DFT results

* GaVC₂ (P6₃mc, no. 186): DFT-PBE single-crystal elastic constant C13 91.99 GPa, single-crystal elastic constant C33 283.2 GPa, single-crystal elastic constant C44 39.06 GPa, ν_H 0.340, aggregate compressional wave velocity V_P 7.029 km/s, v_t (polycrystal) 3.463 km/s
* SiC (P-6m2), sheet, 2 layers: PBE0@PBE (remark: doubtful) ionization potential (IP) 6.04 eV; vs experimental value: SiC (cubic, F-43m): ionisation energy = 7 eV (photoemission threshold)
* W₃Mo₂Si₁₀ (001) surface (C2/m, no. 12), 14.8 Å slab: DFT-PBEsol near-Fermi-level density of states (DOS, window half-width ≈ 0.2 eV) 0.379 states/eV per atom
* Cd₄S₂SeTe (Pm, no. 6): DFT-PBEsol (remark: doubtful: the gap is so narrow that the bands may be inverted) electron effective mass m* 0.06 mₑ
* chalcopyrite AgGaSe2 (I-42d), (110) surface, 6.3 Å film: vdW-DF2 theoretical minimum direct band gap 1.559 eV; vs experimental value: bulk AgGaSe2 (chalcopyrite, I-42d): band gap = 1.8 eV (298 K)
* GeSi₅C₅Sn (R3, no. 146), P_Si (site 2 of 3), sublattice concentration 1/10: PBE+D3 theoretical widest band gap in the vicinity of the Fermi level 0.969 eV, theoretical energy of the lowest unoccupied state relative to the highest occupied state 0.000 eV
* cubic CdS (F4̄3m, no. 216): LAK cell volume per atom 26.7 Å³/atom; vs experimental value: volume = 24.81 Å³/atom (diffraction)
* hexagonal YH₃O₃ (P6₃/m, no. 176): DFT-PBEsol theoretical E_g 3.78 eV
* AlGaO₃ (R3̄, no. 148): HSE06@PBE theoretical minimum direct band gap 5.962 eV; vs experimental value: AlGaO3 (alloy, R-3c): band gap = 6.45 eV (film, XPS energy-loss onset)
* Ga₂Se₃, (010) film, around 12 angstroms thick, outermost selenium swapped out for sulfur: DFT-PBE ionization potential (IP) 5.52 eV
* NbWS₄ (Pm, no. 6), sheet, 1L nanosheet: LDA+SOC near-Fermi-level density of states (DOS, window half-width ≈ 0.2 eV) 0.488 states/eV per atom
* Lu2Si3N4O3 (P-421m): DFT-PBEsol (remark: doubtful: it includes the strain energy of another functional's geometry) heat of formation -2.21 eV per atom
* SnCuS₂ (P4mm, no. 99), sheet, 2-layer stack: rev-vdW-DF2 theoretical E_g 0.00 eV
* TiNbGe₄ (F222, no. 22): DFT-PBE a 5.057 Å, b-axis lattice constant 8.709 Å, c-axis length 8.888 Å, density 7.319 g/cm3, mean nearest-neighbour distance 2.651 Å, closest atom–atom distance 2.644 Å
* TiNiSi2 (Pmmm), V substituting for Ti, 1 in 8: PET-OMAD-S (machine-learned potential) substitution energy E_sub 0.60 eV
* SnZnSeTe (P3m1), Cu substituting for Sn (3-fold site), 1 in 8: rev-vdW-DF2 (remark: doubtful: the moment doesn't fit the electron count, so bands are partly filled on this k-mesh) M_tot per cell 0.553 Bohr magnetons, largest atomic spin magnetic moment 0.108 Bohr magnetons